{"formula": "Na2SnSTe2", "sg": "P3m1", "xc": "PET-OMAD-S (machine-learned potential)", "lowest optical phonon at the zone centre (negative if imaginary) [cm⁻¹]": 41.12}
{"formula": "L12 Cu3Ag", "xc": "EAM (force field)", "shear modulus (Hill average) [GPa]": 20.07, "Young's modulus (Hill average) [GPa]": 56.66, "elastic constant C11 [GPa]": 116.1, "elastic constant C12 [GPa]": 102.9, "elastic constant C44 [GPa]": 40.37, "Poisson's ratio (Hill average)": 0.412}
{"formula": "Li2CaI4", "sg": "C2/m", "xc": "DFT (r2SCAN)", "formation energy [eV per atom]": -1.7}
{"formula": "NiTiAl2", "sg": "No. 156", "xc": "rSCAN", "formation energy [eV per atom]": -0.2}
{"formula": "Sc2SiTe", "sg": "No. 166", "case": "(10-10) biaxial strain, ε = -1%", "xc": "DFT (r2SCAN)", "lowest optical phonon at the zone centre (negative if imaginary) [cm⁻¹]": 138.5}
{"formula": "PdAuIn2", "sg": "No. 71", "xc": "optPBE-vdW", "density of states within about 0.4 eV of the Fermi level [states/eV per atom]": 0.313}
{"formula": "NbW2MoC4", "sg": "No. 35", "xc": "PET-OMat-S (machine-learned potential)", "bulk modulus [GPa]": 340}
{"formula": "MgLu2HfO6", "sg": "No. 148", "xc": "MACE-MPA-0 (machine-learned potential)", "formation energy [eV per atom]": -3.5}
{"formula": "NiAg2SnTe4", "sg": "I-42m", "xc": "SevenNet-l3i5 (machine-learned potential)", "formation energy [eV per atom]": -0.1}
{"formula": "Zr2Sn", "sg": "No. 140", "xc": "r²SCAN+SOC", "calculated band gap [eV]": 0.0}
{"formula": "Al4GeO8", "sg": "No. 12", "case": "uniaxial [100] strain of +2%", "xc": "DFT-PBEsol", "energy relative to the unstrained cell [meV/atom]": 1.917, "uniaxial stress, positive in tension [GPa]": 3.102}
{"formula": "Rb2PdF6", "sg": "P-3m1", "xc": "DFT-PBEsol", "bulk modulus [GPa]": 23}
{"formula": "KRb2BiF6", "sg": "No. 146", "xc": "DFT-PBEsol", "formation energy [eV per atom]": -2.6}
{"formula": "HfZr2TiO8", "sg": "No. 6", "case": "(001) biaxial strain, ε = +1%", "xc": "GW (G₀W₀@PBE)", "calculated smallest direct gap [eV]": 5.749}
{"formula": "In6NP4As", "sg": "No. 156", "case": "pressurized to 1 GPa", "xc": "DFT-PBEsol", "calculated band gap [eV]": 0.0}
{"formula": "AcOH", "sg": "No. 166", "xc": "MACE-MPA-0 (machine-learned potential)", "volume [Å³ per atom]": 18}
{"formula": "MnCo4Ga3", "sg": "No. 166", "case": "(0001) biaxial strain, ε = -1.2%", "xc": "DFT (r2SCAN)", "strain normal to the (0001) plane [%]": 0.732}
{"formula": "InGa3AlP5", "sg": "No. 160", "xc": "GFN1-xTB (tight binding)", "remark": "without LO-TO splitting", "highest zone-center phonon frequency [cm⁻¹]": 391}
{"formula": "InB4P3As2", "sg": "R3m", "case": "at 6 GPa", "xc": "DFT (LDA)", "density of states within about 0.2 eV of the Fermi level [states/eV per atom]": 0.161}
{"formula": "rocksalt SrO", "sg": "No. 225", "xc": "WC", "volume [Å³ per atom]": 17, "expt.": "volume = 14.99 Å³/atom (diffraction)"}
{"formula": "ordered Si0.5Sn0.5", "sg": "No. 187", "case": "(0001) biaxial strain, ε = -0.8%", "xc": "DFT (r2SCAN)", "calculated smallest direct gap [eV]": 0.503}
{"formula": "Ba2LaNbO6", "sg": "I4/m", "xc": "vdW-DF", "calculated band gap [eV]": 3.2}
{"formula": "CaLaIn4", "sg": "No. 44", "case": "uniaxial [100] strain of -3%", "xc": "PET-MAD-S 1.6 (machine-learned potential)", "energy relative to the unstrained cell [meV/atom]": 6.352, "uniaxial stress, positive in tension [GPa]": -2.521}
{"formula": "ordered Na0.75Li1.25S", "sg": "No. 6", "xc": "DFT-PBEsol", "mean electron effective mass [electron masses]": 0.35}